DFT results

triiron silicide [#194]; r²SCAN; volume: 11.4 Å³ per atom [lab value: Fe3Si (Fm-3m): volume 11.24 Å³/atom (diffraction)]